Simulation summary

Calculations on an atomically thin sheet of Hf3S5Te with PBE+SOC (remark: doubtful: the gap is so narrow that the bands may be crossed or inverted) yield a computed lowest direct bandgap of 0.308 eV.

With vdW-DF-cx, we obtain for Pd2YSi2 (space group I4/mmm, no. 139) (same cell size and shape as YNi2Si2) a DOS within ~0.2 eV of EF of 0.438 states/eV per atom.

With DFT-PBE, we obtain for WZrGe4 (space group P2, no. 3) a computed E_gap of 0.00 eV.

With EAM (force field), we obtain for PdCo3 (space group P-6m2, no. 187) a frequency of the lowest Γ-point optical mode (negative values denote imaginary frequencies) of 77.43 1/cm.

Calculations on GaBiPbTe4 (space group I-4m2, no. 119) (same cell size and shape as PbBiSbTe4) with DFT-PBEsol (remark: doubtful) yield a DOS within ~0.2 eV of EF of 0.424 states/eV per atom.

With DFT-PBEsol, we obtain for CuLiBr2 (space group P4/mmm, no. 123) (remark: doubtful: the gap is so narrow that the bands may be crossed or inverted) a computed lowest direct bandgap of 1.456 eV.

With DFT-PBEsol, we obtain for lithium nitrate (space group R-3c, no. 167) (+1% [11-20] uniaxial strain, lateral dimensions fixed) an average nearest-neighbor distance of 1.435 Å, a shortest bond length from Li to its first coordination sphere of 2.131 Å and a maximum distance from Li to its first-shell neighbors of 2.153 Å.

With DFT-HSE06, we obtain for ScK3Cl6 (space group Fm-3m, no. 225) a computed lowest direct bandgap of 5.652 eV.

With DFT-r2SCAN, we obtain for NbCs3O8 (space group I-42m, no. 121) (remark: doubtful) a hole effective mass (harmonic mean over directions) of 5.193 m0.

Calculations on boron nitride (space group F-43m, no. 216) (under uniaxial strain of -1.5% in the [111] direction) with DFT (LDA) (remark: without LO-TO splitting) yield a highest Γ-point phonon frequency of 1122 1/cm. In the lab, unstrained BN (zinc blende (cubic), F-43m) shows a highest zone-centre phonon of 1056 cm⁻¹ (Raman scattering).

Calculations on Sc2Fe4O9 (space group P21/c) with PBE+U yield a magnetic moment per atom of 0.00 μB/atom.

With PBE+U, we obtain for EuCo4C (space group P6/mmm) an E_form of 0.07 eV atom⁻¹.